Calculated properties

GaAs (+1.5% biaxial strain in the (001) plane) was studied in MACE-MPA-0 (machine-learned potential), where its volume equals 24 Å³/atom. Measurements on unstrained GaAs (F-43m) find a volume of 22.59 Å³/atom (diffraction). Within DFT (PBE), RuSi2 (Fm-3m, #225) is found to have a lowest optical-branch frequency at the BZ center (negative for an imaginary mode) of 248.2 cm⁻¹. L10 FePt (P4/mmm, #123) (-0.8% biaxial strain in the (001) plane) was studied in MEAM (force field), where its lowest optical-branch frequency at the BZ center (negative for an imaginary mode) equals 169.7 cm⁻¹. Within DFT (r2SCAN), orthorhombic Ti3Sn (+1% uniaxial strain along [010]) is found to have a volume of 18 Å³/atom. GaAl4P5 (Imm2, #44) was studied in DFT (LDA) (remark: doubtful), where its electron effective mass m* equals 0.32 m_e. GaP (R-3m) was studied in DFT (LDA), where its energy difference ΔE with respect to the zincblende phase equals 125.2 meV per atom. Within GFN1-xTB (tight binding), PdNi3Si4 (Pm) (+0.75% biaxial strain in the (001) plane) (remark: doubtful: it relaxed to a cell whose proportions differ from the given one's by over 8%) is found to have a volume of 14 Å³/atom. Within DFT (PBEsol), SbGa4P3As2 (R3m) is found to have a theoretical density of 4.648 g/cm^3, an avg. NN distance rNN of 2.408 Å, an a-axis lattice constant of 3.888 Å, a unit-cell parameter c of 52.66 Å and an avg. NN distance at the Sb site (4 neighbors) of 2.787 Å. H2MnO2 (C2/m, #12) was studied in rev-vdW-DF2, where its a-axis lattice constant equals 5.721 Å, its unit-cell parameter b equals 3.317 Å, its unit-cell parameter c equals 4.625 Å, its theoretical density equals 3.365 g/cm^3, its avg. NN distance rNN equals 1.222 Å and its conventional unit cell angle β equals 90.21 degrees. As measured, H2MnO2 (P-3m1) has a density of 3.26 g/cm³. Within DFT (PBE), InN (F-43m, #216) (remark: without LO-TO splitting) is found to have a highest optical phonon frequency at Γ of 436 cm⁻¹. Experimentally, InN (F-43m) has a highest zone-centre phonon of 457 cm⁻¹ (film, Raman scattering). FeCo3 (Pmmm, #47) (-1% uniaxial strain along [010]) was studied in EAM (force field), where its strain energy Es equals 0.356 meV per atom and its σ_uniaxial (tensile > 0) equals -0.574 GPa. Within DFT (PBEsol), argutite (GeO2) (+2% uniaxial strain along [100], other dimensions held) (remark: without LO-TO splitting) is found to have a highest optical phonon frequency at Γ of 792 cm⁻¹. In the lab, unstrained GeO2 (rutile-type, P42/mnm) shows a highest zone-centre phonon of 873 cm⁻¹ (300 K, micro-Raman spectroscopy). Sn2GeSi3N8 (C2, #5) was studied in PET-OMat-S (machine-learned potential), where its heat of formation equals -0.4 eV atom⁻¹. Zn3CTe (Pmmm, #47) (at 8 GPa) was studied in PW91, where its density of states within about 0.2 eV of the Fermi energy equals 0.199 states/eV per atom. GaAl2P3 (I-4m2, #119) (+1% biaxial strain in the (100) plane) was studied in DFT (PBEsol), where its volume equals 21 Å³/atom. Within DFT (PBE), ScGa2AlN4 (P-42m) is found to have a calculated minimum vertical band gap of 2.731 eV. ZnSnPBi (I212121, #24) was studied in DFT (PBEsol), where its bulk modulus B equals 53 GPa. eskolaite (Cr2O3) was studied in BLYP, where its volume equals 10 Å³/atom. As measured, it has a volume of 9.65 Å³/atom (diffraction). rock-salt HfN (Fm-3m) was studied in DFT (r2SCAN), where its density of states within about 0.2 eV of the Fermi energy equals 0.308 states/eV per atom and its Fermi velocity averaged over the Fermi surface equals 10.90 10⁵ m/s. Sn3S2Se (C2/m, #12) (+2% uniaxial strain along [001]) was studied in rSCAN, where its electron effective mass m* equals 0.22 m_e. RuO4 (C2/c, #15) (+1.5% biaxial strain in the (100) plane) was studied in rev-vdW-DF2 (remark: doubtful), where its directional harmonic mean hole mass ⟨1/mh*⟩⁻¹ equals 4.351 m_e. Within DFT (r2SCAN), Nb2TiWO8 (Cm) (+1.5% uniaxial strain along [001]) is found to have a volume of 13 Å³/atom. Hg2AsCl (P3m1, #156) was studied in hybrid DFT (HSE06), where its calculated band gap Eg equals 0.0 eV. Within rVV10, Ge4SSe3 (Pm, #6) (+1.2% uniaxial strain along [100]) is found to have a volume of 24 Å³/atom.